Calculated properties

Mg2Cd2ZnSe5 (R3m, no. 160) | r2SCAN | formation energy -0.9 eV/atom
K4InBrCl4 (Cm), +2.4% biaxial strain in the (001) plane, other dimensions held | PBEsol | hole conductivity effective mass (directional harmonic mean) 0.997 m_0 | ΔE vs. the undeformed cell 3.652 meV/atom | ⟨σ_∥⟩ (tension positive) 0.955 GPa
Au6CuAl2 (C2/m, no. 12), ε_biax = +3.6% in the (001) plane | r2SCAN | V/N 17 Å3/atom
Co2PtAl3 (P4/mmm) | SevenNet-l3i5 (machine-learned potential) | elastic stiffness c44 74.37 GPa | ν_VRH 0.370 | polycrystalline longitudinal sound velocity 5.446 km s⁻¹ | speed of sound (shear waves, polycrystal) 2.471 km s⁻¹ | θ_D^el 356.9 K
NaBrI6 (R-3m, no. 166) | PBEsol | hole conductivity effective mass (directional harmonic mean) 1.628 m_0 | polycrystalline shear modulus in the Voigt-Reuss-Hill approximation 5.43 GPa | Hill Young's modulus E_H 14.40 GPa | elastic stiffness c11 20.30 GPa | elastic stiffness c12 7.30 GPa
C2H4O2SSe (Pc, no. 7) | r2SCAN+D3(BJ) | V/N 11 Å3/atom; vs observed: volume = 11.87 Å³/atom (173 K, diffraction)
FeCo8 (I4/mmm, no. 139), uniaxial strain ∥ [110]: +1% | r2SCAN | net magnetic moment μ 1.9 μ_B/atom
PbSnTe2 (Amm2, no. 38) | rev-vdW-DF2 | V/N 33 Å3/atom
Sc3Zn (Pm-3m, no. 221) | MACE-MPA-0 (machine-learned potential) | polycrystalline shear modulus in the Voigt-Reuss-Hill approximation 30.98 GPa | Hill Young's modulus E_H 78.64 GPa | elastic stiffness c11 81.14 GPa | elastic stiffness c12 44.70 GPa | elastic stiffness c44 44.20 GPa | ν_VRH 0.269
Pb3O4 (P42/mbc), -2% biaxial strain in the (100) plane | r2SCAN | V/N 19 Å3/atom; vs observed: unstrained Pb3O4 (P42/mbc): volume = 18.20 Å³/atom (293 K, diffraction)
In5GaAs3Sb3 (Pmm2, no. 25) | LAK | photon energy at which the absorption coefficient reaches 10 μm⁻¹ 1.793 eV | reflectance R at λ = 589 nm 36.93 % | n at 589 nm 3.904 | n at 193 nm 1.005 | optical extinction coefficient at a wavelength of 193 nm 2.265
Ba4GaTaO8 (Cmmm, no. 65) | HSE06+BSE | E_b^exc of the direct-exciton ground state 0.538 eV | lowest dipole-allowed exciton energy 4.323 eV | reflectance R at λ = 589 nm 12.39 % | n at 589 nm 2.086